Calculated properties

formula, symmetry, system, theory, volume [Å³/atom], experiment
Au2AgIn2Sn, P-4m2, -1.5% biaxial strain in the (001) plane, r2SCAN+SOC, 22.8, -
W2IrPt, Cmmm, -, PET-OMat-S (machine-learned potential), 15.4, -
InO, #139, biaxially strained by +1% in the (001) plane, PET-OMAD-S+D3(BJ) (machine-learned potential), 18.1, -
Ga2AsSb, Cm, -1.5% uniaxial strain along [100], DFT (PBEsol), 25.3, -
WCo, #51, biaxially strained by +1.5% in the (001) plane, HSE06 hybrid DFT, 12.9, -
Ir₂Cu, #139, -, optB88-vdW, 13.9, -
BaSrAsBr, R3m, -, DFT (PBEsol), 34.5, -
CaSiF₆, #225, -, PET-MAD-S 1.6 (machine-learned potential), 15.3, -
Ag₂AuTeSe₃Br, #8, -, HSE06 hybrid DFT, 28.7, -
SrRuPb₂O₆, #148, -, DFT (PBEsol), 14.5, -
Pt₅Se₆Te₄, #156, +2.25% [112̄0] uniaxial strain, HSE06+D3(BJ), 20.6, -
Pd₂AgCu₃, #123, -, DFT (PBEsol), 13.3, -
Fe₆Co₄MnNi, #12, -, PET-OMat-S (machine-learned potential), 11.4, -
Hf₂Al, #139, -, revTPSS, 19.7, -
ZrNbMoN₃, #182, -, HISS, 10.7, -
InGa₃N₄, #38, -, DFT (PBEsol), 12.4, -
HfZn₂, #164, -, DFT (PBEsol), 16.1, HfZn2 (Fd-3m): volume = 16.34 Å³/atom (diffraction)
GaAlTeS, #156, biaxially strained by -1.6% in the (0001) plane, PET-OMAD-S+D3(BJ) (machine-learned potential), 23.5, -
Na2CuAs, Cmcm, -1% uniaxial strain along [001], HSE06 hybrid DFT, 21.1, -
InBSb₂, #115, -0.8% [001] uniaxial strain, r2SCAN meta-GGA, 25.8, -
LuScTi₄Co₆, #139, -, DFT (PBEsol), 13.6, -
CaAg₂Ge, #166, -, DFT-LDA, 19.9, -
TaP, #63, -, HSE06 hybrid DFT, 15.1, -
LaZn₃, #59, -, r2SCAN meta-GGA, 20.8, -
AgHg2InSe2S2, Cm, -, MS0, 26.9, -
La2SeF2Cl2, R-3m, -, rVV10, 22.9, -
AgInTe2, R3m, -, DFT (PBEsol), 33.1, AgInTe2 (I-42d): volume = 33.02 Å³/atom (diffraction)
CsRbCaCl₄, #107, biaxially strained by -2.4% in the (001) plane, r2SCAN meta-GGA, 33.4, -
Mo₆AlGe, #200, -, PET-OMat-S (machine-learned potential), 15.2, -
AlB₆N₄P₃, #160, biaxially strained by -1.5% in the (0001) plane, HSE06 hybrid DFT, 8.8, -
Sn₄AsSbBr₂, #10, -, HSE06 hybrid DFT, 30.3, -
NaLiSn₂Cl₆, #146, -, HISS+SOC, 28.7, -